First-principles data

DFT (r2SCAN) predicts that TiCu3 (P63/mmc) has an average volume per atom of 12.8 Å³ per atom.
MACE-MPA-0 (machine-learned potential) gives HfNbCrN$_3$ (hafnium niobium chromium nitride) (C2/m) (remark: not the ground state) an average volume per atom of 10.7 Å³ per atom.
DFT (r2SCAN) predicts that a Zn dopant on a Si site (site 2 of 3) in La$_2$TiIr$_3$Si$_4$ (lanthanum titanium iridium silicide) (C222) (1/12 substitution) has a density of states N(E) averaged over approximately E$_F$ ± 0.4 eV of 0.625 states/eV per atom.
DD-r2SCANH predicts that YWN$_3$ (yttrium tungsten nitride) (R3c) has a computed largest spacing between adjacent energy levels near the Fermi level of 2.409 eV and a computed E$_{LUMO}$ − E$_{HOMO}$ of 2.409 eV.
PBEsol+D3(BJ) predicts that a neutral Ga-on-In antisite (next to 1 In and 3 S) in InGaSTe (Pm) (32-atom cell) has a computed largest spacing between adjacent energy levels near the Fermi level of 0.848 eV and a computed E$_{LUMO}$ − E$_{HOMO}$ of 0.848 eV.
hybrid DFT (HSE06) gives a neutral Ag antisite on the Zn site (next to 11 Zn) in HfAgZn$_{14}$ intermetallic (Amm2) (32-atom supercell, referenced to the pure elements) (remark: doubtful: it includes the strain energy of another functional's geometry) a formation energy E$_f$ of -0.05 eV.
hybrid DFT (HSE06) gives the (10$\bar{1}$0) facet of wurtzite InN (slab thickness = 12.3 Å) an IP of 5.68 eV.
HSE12s predicts that MgGaAs (magnesium gallium arsenide) (C2) has a computed E$_g$ (direct) of 0.764 eV.
DFT-LDA predicts that the (10$\bar{1}$0) facet of Cd$_5$ZnSe$_6$ (cadmium zinc selenide) (P31m) (slab thickness = 12.8 Å) has a CBM depth below vacuum of 4.75 eV.
DFT (r2SCAN) predicts that the (010) facet of Pb$_4$SnS$_4$Se (Cm) (slab thickness = 4.2 Å) has a computed E$_g$ (direct) of 1.932 eV.
TASK predicts that FeSn$_2$ intermetallic (I4/mcm) (remark: not the ground state) has a density of states N(E) averaged over approximately E$_F$ ± 0.4 eV of 0.471 states/eV per atom, a spin polarisation near the Fermi level of -31.97 % and a maximum site-projected spin moment of 2.481 μB. Experiment gives it an ordered moment of 1.7 μB (for Fe, at 5 K).
HSE03 predicts that an In dopant on a Sn site in VSnS$_2$Se$_2$ (P$\bar{3}$m1) (1/4 substitution) (remark: doubtful: the run may have ended in a false, metastable or unconverged electronic or spin state) has a net μ$_{spin}$ per cell of 3.862 μB and a maximum site-projected spin moment of 1.664 μB.
hybrid DFT (HSE06) gives a thin (100)-oriented layer of CaAl$_2$Se$_4$ (calcium aluminum selenide) (film thickness ~7 Å, plane indexed on the ordered lattice, S replacing the outermost Se atoms) a computed E$_g$ (direct) of 4.197 eV.
DFT (r2SCAN) predicts that W3Au (Fm-3m) (remark: doubtful: the cell and its end members may not have kept one structure) has a ΔH$_{mix}$ from the Im$\bar{3}$m end members W and Au of 595.9 meV atom⁻¹.
DFT (PBEsol) predicts that LaMoO$_4$ (lanthanum molybdenum oxide) (C2/c) has a bulk modulus of 140 GPa.
DFT (r2SCAN) gives the (100) surface of AuSnSb2 (Cmmm) (11.8 Å film) a mean nearest-neighbour distance of 2.795 Å, a slab thickness d between the centres of the outermost atoms of 9.106 Å and a minimum nearest-neighbour distance of 2.775 Å.